rhombohedral ZnI₂ (zinc iodide) (R3̄m) was studied in rev-vdW-DF2, where its density equals 5.499 g cm⁻³, its mean nearest-neighbour distance equals 2.855 Å, its lattice constant a equals 4.055 Å, its lattice parameter c equals 20.31 Å and its ⟨dNN⟩ (Zn site, 6-fold coordination) equals 2.855 Å. Experiment gives it a density of 4.736 g/cm³ (trigonal R-3m) and a = 4.25 Å (CdCl2 type).

orthorhombic Sc₂In₃AlN₆ (Fmmm) (Fmmm order with 50% unlike pairs) was studied in r²SCAN, where its density equals 6.491 g cm⁻³, its mean nearest-neighbour distance equals 2.211 Å, its lattice constant a equals 6.406 Å, its b equals 9.058 Å and its lattice parameter c equals 19.23 Å.

Within PBE, hexagonal HfCo₃B₂ (P6/mmm) is found to have a density of 10.21 g cm⁻³, a mean nearest-neighbour distance of 2.184 Å, a lattice constant a of 4.809 Å, a lattice parameter c of 3.060 Å and a ⟨dNN⟩ (Hf site, 20-fold coordination) of 2.849 Å. As measured, HfCo3B2 (P6/mmm) has a = 4.84, c = 3.036 Å (diffraction).

monoclinic Ga₄N₂PAs (Pm) was studied in PBEsol, where its density equals 5.335 g cm⁻³, its mean nearest-neighbour distance equals 2.074 Å, its lattice constant a equals 5.930 Å, its b equals 3.522 Å, its lattice parameter c equals 6.151 Å and its interaxial angle β in the conventional cell equals 90.03 degrees.

trigonal WPd₂NiSi₂ (P3m1) was studied in PBEsol, where its density equals 10.65 g cm⁻³, its mean nearest-neighbour distance equals 2.523 Å, its lattice constant a equals 4.218 Å, its lattice parameter c equals 5.175 Å and its ⟨dNN⟩ (W site, 11-fold coordination) equals 2.677 Å.

Within r²SCAN, monoclinic HgMg₇Te₈ (Pm) is found to have a density of 4.257 g cm⁻³, a mean nearest-neighbour distance of 2.798 Å, a lattice constant a of 7.921 Å, a b of 4.586 Å, a lattice parameter c of 15.18 Å and an interaxial angle β in the conventional cell of 100.1 degrees.

Fe2PtNi (Pmm2) was studied in PBEsol, where its density equals 12.46 g cm⁻³, its mean nearest-neighbour distance equals 2.532 Å, its lattice constant a equals 2.605 Å, its b equals 4.177 Å, its lattice parameter c equals 4.478 Å and its ⟨dNN⟩ (Pt site, 12-fold coordination) equals 2.593 Å.

cubic PbRuO₃ (Pm3̄m) was studied in PBE, where its density equals 9.344 g cm⁻³, its mean nearest-neighbour distance equals 2.158 Å, its lattice constant a equals 3.986 Å and its ⟨dNN⟩ (Pb site, 12-fold coordination) equals 2.818 Å.